Relaxed structures from a DFT study of Y on Si's site in SiC (F-43m)

They can include metastable forms, forms that only their symmetry keeps from distorting, and reference structures, such as a clean host or a free molecule. Many lattices were held, and may come from another functional.

A supercell with the defect (32 C, 31 Si and 1 Y atoms, charge +1, net moment 2 μB), relaxed in r2SCAN:
64
Lattice="0 8.7081 0 -8.7081 0 0 0 0 8.7081" pbc="T T T"
Si -6.472 2.236 0.008
Si -2.238 2.226 0.011
Si -4.343 4.366 0.008
Si -0.003 4.356 0.003
Si -6.486 6.474 0.009
Si -2.188 6.52 0.017
Si -4.353 8.705 0.003
C -3.271 1.089 1.092
C -5.41 3.298 1.104
C -1.09 3.263 1.091
C -7.619 5.438 1.092
C -3.276 5.432 1.09
C -5.445 7.618 1.091
C -1.187 7.521 1.187
C -7.407 1.301 1.321
Si -4.346 2.183 2.187
Si -0.01 2.224 2.236
Si -6.525 4.363 2.187
Si -2.183 4.361 2.183
Si -4.347 6.526 2.183
Si -0.017 6.52 2.188
Si -6.485 8.698 2.236
Si -2.188 8.691 2.189
C -5.415 1.1 3.295
C -1.092 1.089 3.271
C -7.609 3.294 3.296
C -3.266 3.272 3.265
C -5.437 5.443 3.266
C -1.09 5.433 3.276
C -7.619 7.616 3.271
C -3.276 7.619 3.276
Si -2.187 2.184 4.345
Si -0.007 4.366 4.342
Si -6.525 6.521 4.346
Si -2.183 6.526 4.347
Si -4.343 8.7 4.342
Si -6.524 2.185 4.361
Si -4.353 4.356 4.353
Si -0.003 8.705 4.352
C -7.623 1.085 5.449
C -3.296 1.1 5.414
C -5.442 3.267 5.441
C -1.104 3.299 5.41
C -7.609 5.413 5.415
C -3.266 5.443 5.437
C -5.41 7.605 5.41
C -1.09 7.618 5.446
Si -4.362 2.185 6.524
Si -0.006 2.238 6.47
Si -6.524 4.348 6.524
Si -2.187 4.363 6.525
Si -4.346 6.521 6.525
Si -0.009 6.473 6.486
Si -6.473 8.699 6.473
Si -2.238 8.697 6.483
C -1.326 1.306 7.402
C -7.411 7.391 7.411
C -5.449 1.085 7.623
C -7.623 3.259 7.623
C -3.296 3.294 7.608
C -5.415 5.413 7.609
C -1.092 5.438 7.619
C -3.271 7.616 7.62
Y -8.618 0.1 8.612

A supercell with the defect (108 C, 107 Si and 1 Y atoms, charge +1, net moment 2 μB), relaxed in r2SCAN:
216
Lattice="0 13.0622 0 -13.0622 0 0 0 0 13.0622" pbc="T T T"
Si -6.53 2.178 -0.001
Si -2.258 2.242 0.013
Si -4.379 4.378 0.005
Si -0.001 4.364 0
Si -6.529 6.535 0
Si -2.179 6.534 0
Si -8.691 8.691 -0.001
Si -4.365 8.695 0
Si -6.53 10.88 -0.001
Si -2.194 10.855 0.018
Si -8.701 13.057 0.002
C -7.618 1.088 1.09
C -3.269 1.087 1.09
C -9.753 3.307 1.106
C -5.445 3.267 1.09
C -1.088 3.262 1.088
C -11.972 5.441 1.089
C -3.268 5.444 1.09
C -7.609 5.451 1.092
C -9.792 7.614 1.089
C -5.447 7.612 1.089
C -1.089 7.617 1.088
C -11.971 9.79 1.088
C -7.615 9.791 1.089
C -3.291 9.769 1.088
C -9.796 11.968 1.088
C -5.442 11.971 1.088
C -1.206 11.852 1.206
C -11.72 1.337 1.349
Si -8.684 2.184 2.188
Si -4.362 2.178 2.185
Si -10.874 4.376 2.188
Si -6.527 4.359 2.181
Si -2.187 4.363 2.187
Si -8.702 6.535 2.18
Si -4.357 6.534 2.181
Si 0 6.534 2.179
Si -10.883 8.703 2.177
Si -6.529 8.704 2.179
Si -2.181 8.702 2.181
Si -8.701 10.873 2.18
Si -4.358 10.876 2.18
Si -0.018 10.855 2.194
Si -10.817 13.037 2.248
Si -2.203 13.034 2.203
Si -6.528 13.058 2.179
Si -0.013 2.242 2.257
C -9.755 1.103 3.305
C -5.445 1.087 3.269
C -1.09 1.087 3.269
C -11.957 3.308 3.308
C -7.61 3.272 3.273
C -3.268 3.265 3.268
C -5.441 5.443 3.267
C -1.09 5.444 3.268
C -9.788 5.45 3.272
C -11.972 7.615 3.268
C -7.617 7.619 3.267
C -3.269 7.616 3.268
C -9.795 9.791 3.266
C -5.445 9.791 3.268
C -1.089 9.769 3.291
C -11.973 11.968 3.268
C -7.616 11.969 3.267
C -3.293 11.969 3.293
Si -10.874 2.185 4.376
Si -6.527 2.179 4.358
Si -2.185 2.178 4.361
Si -8.702 4.359 4.358
Si -4.357 4.357 4.356
Si -0.006 4.378 4.379
Si -10.881 6.535 4.358
Si -6.529 6.532 4.355
Si -2.181 6.534 4.356
Si -8.704 8.705 4.355
Si -4.355 8.706 4.355
Si -0.001 8.695 4.364
Si -10.881 10.874 4.359
Si -6.528 10.878 4.356
Si -2.181 10.876 4.358
Si -13.059 13.059 4.359
Si -8.684 13.052 4.376
Si -4.366 13.058 4.366
C -11.971 1.089 5.444
C -3.27 1.087 5.445
C -9.788 3.272 5.45
C -5.443 3.267 5.442
C -1.091 3.267 5.445
C -7.617 5.444 5.443
C -3.268 5.443 5.441
C -9.793 7.618 5.443
C -5.443 7.618 5.442
C -1.09 7.612 5.447
C -11.972 9.791 5.445
C -7.618 9.793 5.441
C -3.268 9.791 5.444
C -9.793 11.969 5.445
C -5.448 11.97 5.448
C -1.088 11.971 5.441
C -7.611 1.09 5.45
C -11.969 5.45 5.451
Si -8.702 2.179 6.533
Si -4.359 2.179 6.527
Si 0.001 2.178 6.53
Si -10.879 4.359 6.532
Si -6.53 4.356 6.53
Si -2.182 4.359 6.527
Si -8.705 6.532 6.53
Si -4.355 6.532 6.529
Si 0 6.535 6.528
Si -10.881 8.703 6.529
Si -6.53 8.705 6.529
Si -2.18 8.704 6.528
Si -8.703 10.878 6.529
Si -4.356 10.878 6.528
Si 0 10.88 6.529
Si -10.882 13.059 6.531
Si -6.529 13.057 6.529
Si -2.179 13.058 6.528
C -9.792 1.087 7.616
C -5.451 1.09 7.61
C -1.09 1.088 7.617
C -11.971 3.267 7.616
C -7.618 3.267 7.618
C -3.273 3.272 7.61
C -9.793 5.442 7.619
C -5.444 5.444 7.616
C -1.092 5.451 7.609
C -11.97 7.609 7.61
C -7.617 7.617 7.617
C -3.268 7.619 7.616
C -9.791 9.79 7.613
C -5.442 9.793 7.617
C -1.089 9.791 7.615
C -11.973 11.971 7.619
C -7.61 11.969 7.61
C -3.267 11.969 7.616
Si -10.876 2.178 8.699
Si -6.533 2.179 8.702
Si -2.188 2.184 8.684
Si -13.056 4.378 8.681
Si -8.704 4.356 8.703
Si -4.359 4.359 8.702
Si -10.879 6.532 8.702
Si -6.53 6.532 8.704
Si -2.18 6.535 8.701
Si -8.704 8.704 8.703
Si -4.355 8.705 8.704
Si 0.001 8.691 8.691
Si -10.879 10.873 8.697
Si -6.53 10.878 8.702
Si -2.18 10.873 8.701
Si -8.69 13.058 8.69
Si -4.377 13.052 8.683
Si -0.003 13.057 8.701
C -11.973 1.084 9.796
C -7.616 1.087 9.792
C -3.306 1.103 9.755
C -9.794 3.264 9.793
C -5.45 3.272 9.787
C -1.106 3.307 9.752
C -11.972 5.443 9.792
C -7.619 5.442 9.792
C -3.273 5.45 9.787
C -9.791 7.614 9.79
C -5.443 7.618 9.792
C -1.09 7.614 9.792
C -11.969 9.761 9.761
C -7.614 9.79 9.79
C -3.267 9.791 9.794
C -9.761 11.964 9.761
C -5.445 11.969 9.793
C -1.088 11.968 9.795
Si -13.053 2.245 10.803
Si -10.846 13.031 10.845
Si -2.248 13.037 10.816
Si -8.7 2.178 10.876
Si -4.376 2.185 10.873
Si -10.874 4.362 10.874
Si -6.533 4.359 10.878
Si -2.188 4.376 10.874
Si -13.061 6.534 10.881
Si -8.703 6.532 10.879
Si -4.358 6.535 10.88
Si -10.877 8.698 10.877
Si -6.53 8.703 10.88
Si -2.178 8.703 10.883
Si -13.046 10.841 10.856
Si -8.698 10.873 10.878
Si -4.36 10.874 10.881
Si -6.532 13.059 10.881
C -1.35 1.337 11.72
C -11.827 11.813 11.826
C -9.796 1.084 11.973
C -5.444 1.089 11.97
C -11.976 3.26 11.975
C -7.617 3.267 11.97
C -3.309 3.308 11.956
C -9.793 5.443 11.971
C -1.09 5.441 11.971
C -5.451 5.45 11.968
C -11.971 7.616 11.971
C -7.611 7.609 11.97
C -3.269 7.615 11.971
C -9.762 9.761 11.968
C -5.445 9.791 11.972
C -1.089 9.79 11.971
C -7.619 11.971 11.972
C -3.268 11.968 11.972
Y -13.031 0.153 13.031
Si -10.857 10.841 13.045
Si -10.804 2.245 13.053
Si -8.681 4.378 13.055
Si -10.881 6.534 13.06
Si 0.001 8.705 13.06
Si -4.36 13.059 13.059

A supercell with the defect (108 C, 107 Si and 1 Y atoms, charge +1, net moment 2 μB), relaxed in r2SCAN:
216
Lattice="0 13.0622 0 -13.0622 0 0 0 0 13.0622" pbc="T T T"
Si -4.359 0.001 -0.001
Si -10.822 2.24 0.01
Si -6.53 2.18 0.001
Si -2.244 2.23 0.006
Si -4.377 4.377 0.006
Si -0.004 4.361 0.004
Si -10.882 6.532 0.001
Si -6.528 6.535 0.002
Si -2.18 6.534 0.002
Si -8.685 8.685 0.006
Si -4.364 8.698 0.002
Si 0.001 8.704 -0.001
Si -10.832 10.818 0.006
Si -6.529 10.882 0.002
Si -2.195 10.867 0.019
Si -8.701 13.058 0.004
C -7.62 1.089 1.091
C -3.272 1.09 1.091
C -9.755 3.307 1.106
C -5.447 3.269 1.092
C -1.092 3.264 1.092
C -11.973 5.443 1.091
C -3.269 5.446 1.091
C -7.61 5.452 1.093
C -9.793 7.615 1.092
C -5.447 7.615 1.091
C -1.089 7.619 1.089
C -11.972 9.79 1.091
C -7.616 9.793 1.091
C -3.289 9.774 1.088
C -9.798 11.971 1.092
C -5.443 11.973 1.089
C -1.193 11.87 1.192
C -11.757 1.306 1.326
Si -8.689 2.185 2.19
Si -4.36 2.179 2.184
Si -0.006 2.23 2.244
Si -10.878 4.374 2.19
Si -6.528 4.36 2.182
Si -2.186 4.362 2.186
Si -8.702 6.534 2.182
Si -4.356 6.535 2.182
Si -0.002 6.534 2.18
Si -10.883 8.702 2.184
Si -6.528 8.706 2.182
Si -2.181 8.706 2.181
Si -8.7 10.876 2.186
Si -4.357 10.881 2.181
Si -0.019 10.867 2.195
Si -2.195 13.043 2.195
Si -10.832 13.056 2.244
Si -6.529 13.061 2.18
C -9.754 1.101 3.308
C -5.446 1.089 3.27
C -1.091 1.09 3.272
C -11.962 3.308 3.308
C -7.612 3.273 3.274
C -3.269 3.267 3.269
C -5.442 5.445 3.268
C -1.091 5.446 3.269
C -9.789 5.451 3.274
C -11.973 7.616 3.27
C -7.617 7.62 3.268
C -3.268 7.619 3.268
C -9.795 9.793 3.269
C -5.444 9.794 3.268
C -1.088 9.774 3.289
C -11.972 11.971 3.272
C -7.616 11.971 3.269
C -3.289 11.974 3.289
Si 0.001 0.001 4.359
Si -10.876 2.186 4.372
Si -6.528 2.18 4.359
Si -2.184 2.179 4.36
Si -8.703 4.359 4.359
Si -4.356 4.358 4.356
Si -0.006 4.377 4.377
Si -10.882 6.535 4.359
Si -6.529 6.533 4.356
Si -2.182 6.535 4.356
Si -8.704 8.706 4.356
Si -4.355 8.707 4.355
Si -0.002 8.698 4.364
Si -10.883 10.878 4.36
Si -6.528 10.881 4.356
Si -2.181 10.881 4.357
Si -8.685 13.056 4.377
Si -4.364 13.061 4.364
C -11.971 1.091 5.445
C -3.27 1.089 5.446
C -5.443 3.269 5.443
C -1.092 3.269 5.447
C -7.617 5.445 5.444
C -3.268 5.445 5.442
C -9.793 7.619 5.443
C -5.443 7.62 5.443
C -1.091 7.615 5.447
C -11.973 9.792 5.446
C -7.617 9.794 5.442
C -3.268 9.794 5.444
C -9.793 11.97 5.447
C -5.447 11.971 5.447
C -1.089 11.973 5.443
C -7.611 1.092 5.453
C -9.789 3.273 5.451
C -11.97 5.452 5.453
Si -10.882 -0.001 6.53
Si -8.703 2.181 6.533
Si -4.359 2.18 6.528
Si -0.001 2.18 6.53
Si -10.881 4.359 6.533
Si -6.531 4.357 6.531
Si -2.182 4.36 6.528
Si -8.705 6.532 6.531
Si -4.356 6.533 6.529
Si -0.002 6.535 6.528
Si -10.882 8.703 6.528
Si -6.529 8.706 6.529
Si -2.182 8.706 6.528
Si -8.702 10.88 6.528
Si -4.356 10.881 6.528
Si -0.002 10.882 6.529
Si -6.528 13.06 6.528
Si -2.18 13.061 6.529
C -9.794 1.089 7.618
C -5.453 1.092 7.611
C -1.091 1.089 7.62
C -11.973 3.268 7.618
C -7.62 3.269 7.62
C -3.274 3.273 7.611
C -9.794 5.443 7.62
C -5.444 5.445 7.617
C -1.093 5.452 7.61
C -11.97 7.61 7.611
C -7.617 7.618 7.617
C -3.268 7.62 7.617
C -9.789 9.789 7.611
C -5.442 9.794 7.617
C -1.091 9.793 7.616
C -11.973 11.972 7.62
C -7.61 11.969 7.61
C -3.269 11.971 7.616
Si -8.685 0.003 8.685
Si -10.879 2.183 8.701
Si -6.533 2.181 8.703
Si -2.19 2.185 8.689
Si -13.059 4.378 8.685
Si -8.705 4.357 8.705
Si -4.359 4.359 8.703
Si -10.881 6.529 8.703
Si -6.531 6.532 8.705
Si -2.182 6.534 8.702
Si -8.703 8.703 8.703
Si -4.356 8.706 8.704
Si -0.006 8.685 8.685
Si -10.878 10.872 8.689
Si -6.528 10.88 8.702
Si -2.186 10.876 8.7
Si -4.377 13.056 8.685
Si -0.004 13.058 8.701
C -11.977 1.085 9.801
C -7.618 1.089 9.794
C -3.308 1.101 9.754
C -9.796 3.266 9.796
C -5.451 3.273 9.789
C -1.106 3.307 9.755
C -11.973 5.444 9.794
C -7.62 5.443 9.794
C -3.274 5.451 9.789
C -9.789 7.612 9.789
C -5.443 7.619 9.793
C -1.092 7.615 9.793
C -11.962 9.754 9.754
C -7.612 9.789 9.789
C -3.269 9.793 9.795
C -9.755 11.956 9.755
C -5.447 11.97 9.793
C -1.092 11.971 9.798
Si -0.01 2.24 10.822
Si -0.006 10.818 10.832
Si -10.822 13.052 10.822
Si -2.244 13.056 10.832
Si -6.53 -0.001 10.882
Si -8.701 2.183 10.879
Si -4.372 2.186 10.876
Si -10.879 4.361 10.879
Si -6.533 4.359 10.881
Si -2.19 4.374 10.878
Si -8.703 6.529 10.881
Si -4.359 6.535 10.882
Si -0.001 6.532 10.882
Si -10.876 8.69 10.876
Si -6.528 8.703 10.882
Si -2.184 8.702 10.883
Si -8.689 10.872 10.878
Si -4.36 10.878 10.883
C -1.326 1.306 11.757
C -11.757 11.736 11.757
C -9.801 1.085 11.977
C -5.445 1.091 11.971
C -11.977 3.261 11.977
C -7.618 3.268 11.973
C -3.308 3.308 11.962
C -9.794 5.444 11.973
C -1.091 5.443 11.973
C -5.453 5.452 11.97
C -11.971 7.617 11.971
C -7.611 7.61 11.97
C -3.27 7.616 11.973
C -9.754 9.754 11.962
C -5.446 9.792 11.973
C -1.091 9.79 11.972
C -7.62 11.972 11.973
C -3.272 11.971 11.972
Y -12.967 0.095 12.967
Si -8.685 4.378 13.059

A supercell with the defect (32 C, 31 Si and 1 Y atoms, charge +1, net moment 2 μB), relaxed in HSE06 with r2SCAN's correction to the forces for the k-mesh:
64
Lattice="0 8.6873 0 -8.6873 0 0 0 0 8.6873" pbc="T T T"
Si -6.452 2.234 0.005
Si -2.235 2.222 0.013
Si -0.003 4.346 0.001
Si -4.331 4.357 0.006
Si -6.468 6.456 0.01
Si -2.18 6.506 0.014
Si -4.341 8.684 0.001
C -3.265 1.084 1.09
C -5.398 3.289 1.101
C -1.089 3.253 1.088
C -7.602 5.422 1.09
C -3.267 5.42 1.086
C -5.434 7.597 1.088
C -1.177 7.51 1.175
C -7.39 1.296 1.319
Si -4.335 2.178 2.181
Si -0.012 2.22 2.232
Si -6.509 4.352 2.18
Si -2.177 4.352 2.175
Si -4.335 6.51 2.175
Si -0.015 6.506 2.179
Si -6.467 8.674 2.231
Si -2.181 8.671 2.18
C -5.404 1.095 3.287
C -1.091 1.084 3.263
C -7.592 3.283 3.287
C -3.259 3.262 3.257
C -5.424 5.428 3.257
C -1.087 5.42 3.266
C -7.602 7.596 3.263
C -3.267 7.599 3.266
Si -6.508 2.179 4.348
Si -2.182 2.178 4.333
Si -4.342 4.345 4.34
Si -0.007 4.357 4.329
Si -6.509 6.505 4.334
Si -2.176 6.51 4.333
Si -4.331 8.679 4.329
Si -0.003 8.684 4.34
C -7.607 1.08 5.437
C -3.289 1.096 5.402
C -5.43 3.257 5.428
C -1.103 3.29 5.396
C -7.592 5.398 5.402
C -3.259 5.428 5.423
C -5.398 7.585 5.397
C -1.089 7.597 5.432
Si -0.004 2.236 6.449
Si -4.35 2.179 6.506
Si -6.508 4.338 6.506
Si -2.182 4.353 6.507
Si -4.335 6.505 6.507
Si -0.011 6.455 6.467
Si -6.454 8.68 6.453
Si -2.234 8.673 6.464
C -1.325 1.301 7.384
C -7.394 7.37 7.393
C -5.438 1.08 7.605
C -7.607 3.248 7.605
C -3.289 3.284 7.59
C -5.404 5.398 7.591
C -1.091 5.422 7.601
C -3.265 7.596 7.601
Y -8.588 0.109 8.581

A supercell with the defect (32 C, 31 Si and 1 Y atoms, charge +1, net moment 2 μB), relaxed in PBEsol with r2SCAN's correction to the forces for the k-mesh:
64
Lattice="0 8.7165 0 -8.7165 0 0 0 0 8.7165" pbc="T T T"
Si -6.48 2.236 0.005
Si -2.236 2.225 0.01
Si -4.346 4.371 0.006
Si -0.002 4.36 0.001
Si -6.493 6.482 0.009
Si -2.187 6.529 0.011
Si -4.356 8.714 0.001
C -3.276 1.088 1.093
C -5.416 3.3 1.106
C -1.093 3.264 1.092
C -7.628 5.44 1.093
C -3.278 5.438 1.09
C -5.451 7.623 1.092
C -1.182 7.534 1.181
C -7.417 1.298 1.32
Si -4.35 2.185 2.187
Si -0.01 2.224 2.234
Si -6.532 4.366 2.187
Si -2.183 4.367 2.182
Si -4.35 6.533 2.182
Si -0.012 6.529 2.185
Si -6.492 8.705 2.234
Si -2.187 8.704 2.186
C -5.421 1.1 3.299
C -1.094 1.088 3.274
C -7.616 3.295 3.299
C -3.269 3.274 3.268
C -5.443 5.447 3.268
C -1.091 5.439 3.276
C -7.628 7.622 3.274
C -3.278 7.625 3.276
Si -2.188 2.185 4.348
Si -0.007 4.371 4.344
Si -6.532 6.528 4.349
Si -2.183 6.533 4.348
Si -4.346 8.708 4.344
Si -6.531 2.185 4.363
Si -4.357 4.359 4.356
Si -0.002 8.714 4.355
C -3.3 1.1 5.419
C -5.448 3.269 5.446
C -1.107 3.301 5.414
C -7.617 5.416 5.42
C -3.27 5.447 5.441
C -5.416 7.609 5.415
C -7.632 1.084 5.454
C -1.093 7.623 5.45
Si -4.365 2.186 6.529
Si -0.006 2.237 6.477
Si -6.531 4.352 6.53
Si -2.188 4.366 6.53
Si -4.351 6.528 6.53
Si -0.01 6.481 6.492
Si -6.48 8.709 6.479
Si -2.236 8.705 6.49
C -1.325 1.302 7.412
C -7.419 7.397 7.418
C -5.455 1.085 7.63
C -7.632 3.261 7.631
C -3.3 3.296 7.615
C -5.421 5.416 7.615
C -1.094 5.441 7.626
C -3.276 7.622 7.626
Y -8.619 0.104 8.613
